{"formula": "LaTaN2O", "sg": "No. 69", "case": "+1.5% biaxial strain in the (100) plane, other dimensions held", "xc": "HSE06", "calculated direct gap Eg,dir [eV]": 1.614, "elastic strain energy [meV atom⁻¹]": 10.19, "mean in-plane normal stress in the tension-positive convention [GPa]": 8.407, "experimental value": "unstrained LaTaN2O (alloy, Imma): band gap 2.0 eV (optical measurement)"}
{"formula": "InGaAl2P4", "sg": "No. 16", "xc": "GGA-PBEsol", "calculated VBM–CBM gap [eV]": 0.0}
{"formula": "HfTiS4", "sg": "No. 82", "xc": "GGA-PBEsol", "c13 [GPa]": 12.25, "c33 [GPa]": 28.74, "c44 [GPa]": 10.03, "isotropic Poisson ratio (VRH)": 0.239, "longitudinal sound velocity vl (polycrystalline) [km s⁻¹]": 2.428, "vt (polycrystal) [km s⁻¹]": 1.422}
{"formula": "RhSeBr", "sg": "No. 156", "case": "on the lattice of RhTeBr", "xc": "BEEF-vdW", "Hill-averaged shear modulus GH [GPa]": 10.71, "E_VRH [GPa]": 25.22, "c11 [GPa]": 71.22, "c12 [GPa]": 12.25, "c13 [GPa]": 1.52}
{"formula": "C8H14O4", "sg": "No. 1", "case": "at 2 GPa", "xc": "MN12-SX", "calculated direct gap Eg,dir [eV]": 6.924}
{"formula": "C18H10F6", "sg": "No. 2", "xc": "HSE06+D3", "cell length a [angstrom]": 6.866, "lattice parameter b [angstrom]": 7.222, "unit-cell edge length c [angstrom]": 7.309, "volumetric mass density [g/cm3]": 1.613, "average nearest-neighbor distance ⟨dNN⟩ [angstrom]": 1.194, "shortest F–neighbor distance in the first coordination shell [angstrom]": 1.343}
{"formula": "HfTiAu2", "sg": "No. 12", "case": "+3.6% uniaxial strain along [100]", "xc": "GGA-PBEsol", "magnetic moment [μB per atom]": 0.3}
{"formula": "Hf5Sb4", "sg": "P63/mcm", "xc": "vdW-DF3-opt2", "electronic DOS in a window of about ±0.4 eV centered on the Fermi energy [states/eV per atom]": 0.569}
{"formula": "CePd2Zn3", "sg": "No. 191", "xc": "LDA", "magnetic moment [μB per atom]": 0.1}
{"formula": "TiNiAl6", "sg": "No. 12", "xc": "r²SCAN", "electronic DOS in a window of about ±0.2 eV centered on the Fermi energy [states/eV per atom]": 0.372}
{"formula": "InGaTeS", "sg": "R3m", "case": "Cm order with 100% unlike pairs", "xc": "GW (G0W0 from PBEsol)", "calculated VBM–CBM gap [eV]": 1.1}
{"formula": "C8H18N2Se4", "sg": "C2/m", "xc": "mBEEF", "calculated VBM–CBM gap [eV]": 1.7}
{"formula": "PdCo2RhO6", "sg": "R3", "case": "R3 order with 100% unlike pairs", "xc": "r²SCAN", "maximum site-projected spin moment [Bohr magnetons]": 2.461}
{"formula": "CaHgPH", "sg": "R-3m", "xc": "GGA-PBEsol", "minimum optical phonon frequency ω_min at the Γ point (imaginary modes negative) [cm^-1]": 50.60}
{"formula": "Cr2S2ClI", "sg": "No. 25", "xc": "rev-vdW-DF2", "average volume per atom [A^3/atom]": 23}
{"formula": "Pd3C", "sg": "No. 167", "xc": "r²SCAN", "ΔHf [eV/atom]": 0.1}
{"formula": "AlB2-type molybdenum diboride", "case": "+3% biaxial strain in the (11-20) plane, other dimensions held", "xc": "GGA-PBEsol", "electronic DOS in a window of about ±0.2 eV centered on the Fermi energy [states/eV per atom]": 0.523, "average vF [10⁵ m/s]": 6.121, "elastic strain energy [meV atom⁻¹]": 34.20, "mean in-plane normal stress in the tension-positive convention [GPa]": 19.75}
{"formula": "V3Co", "sg": "No. 223", "case": "+2% biaxial strain in the (110) plane", "xc": "MEAM (force field)", "elastic strain energy [meV atom⁻¹]": 8.723, "mean in-plane normal stress in the tension-positive convention [GPa]": 5.368}
{"formula": "CrNi2Rh", "sg": "No. 123", "xc": "revTPSS", "electronic DOS in a window of about ±0.2 eV centered on the Fermi energy [states/eV per atom]": 1.229, "average vF [10⁵ m/s]": 2.493, "spin polarization P close to the Fermi level [%]": 60.68, "maximum site-projected spin moment [Bohr magnetons]": 2.215}
{"formula": "silicon carbide (SiC)", "sg": "No. 156", "xc": "r2SCANh", "calculated direct gap Eg,dir [eV]": 3.613, "experimental value": "SiC (3C, F-43m): smallest direct gap 6.0 eV (298 K)"}
{"formula": "AgH2OCl", "sg": "No. 51", "xc": "LDA", "average volume per atom [A^3/atom]": 12}
{"formula": "C4S6", "sg": "P21/c", "xc": "r2SCAN+D4", "remark": "doubtful", "me* [m0]": 1.34}
{"formula": "InTlH6", "sg": "No. 225", "xc": "r²SCAN", "K0 [GPa]": 46}
{"formula": "Au8Zn2Al", "sg": "C2/m", "case": "-2% biaxial strain in the (100) plane", "xc": "GGA-PBEsol", "electronic DOS in a window of about ±0.4 eV centered on the Fermi energy [states/eV per atom]": 0.273, "elastic strain energy [meV atom⁻¹]": 4.140, "mean in-plane normal stress in the tension-positive convention [GPa]": -2.132}
{"formula": "HfO3", "sg": "Cmcm", "xc": "rev-vdW-DF2", "photon energy at which the absorption coefficient reaches 10 μm⁻¹ [eV]": 5.556, "reflectance at 589 nm [%]": 12.93, "index of refraction at 589 nm": 2.123, "extinction coefficient k at 589 nm": 0.000, "index of refraction at 193 nm": 2.989, "extinction coefficient k at 193 nm": 0.524}
{"formula": "In3GaTeSe2S", "sg": "No. 1", "xc": "PET-OMAD-S (machine-learned potential)", "remark": "doubtful: it includes the strain energy of another functional's geometry", "ΔHf [eV/atom]": -0.4}
{"formula": "Ce3Pt4Ge2Si2", "sg": "No. 71", "case": "at 6 GPa", "xc": "GGA-PBEsol", "calculated VBM–CBM gap [eV]": 0.0}
{"formula": "Hf3Mo2C2N3", "sg": "R3m", "case": "on the lattice of Hf3Cr2C2N3", "xc": "HSE06", "electronic DOS in a window of about ±0.2 eV centered on the Fermi energy [states/eV per atom]": 0.344}
{"formula": "ZrPd5Ga", "sg": "No. 123", "xc": "r2SCAN+SOC", "ΔHf [eV/atom]": -0.8}
{"formula": "Sc3In5", "sg": "No. 65", "xc": "GGA-PBEsol", "electronic DOS in a window of about ±0.2 eV centered on the Fermi energy [states/eV per atom]": 0.576, "Hill-averaged shear modulus GH [GPa]": 39.27, "E_VRH [GPa]": 99.48, "isotropic Poisson ratio (VRH)": 0.267, "longitudinal sound velocity vl (polycrystalline) [km s⁻¹]": 4.281, "vt (polycrystal) [km s⁻¹]": 2.415}
{"formula": "Hf4Si2CP", "sg": "No. 164", "xc": "r²SCAN", "volumetric mass density [g/cm3]": 9.985, "average nearest-neighbor distance ⟨dNN⟩ [angstrom]": 2.508, "cell length a [angstrom]": 3.440, "⟨dNN⟩ (P site, 6-fold coordination) [angstrom]": 2.524}
{"formula": "In2Ga2BAs5", "sg": "No. 160", "xc": "GGA-PBEsol", "average volume per atom [A^3/atom]": 23}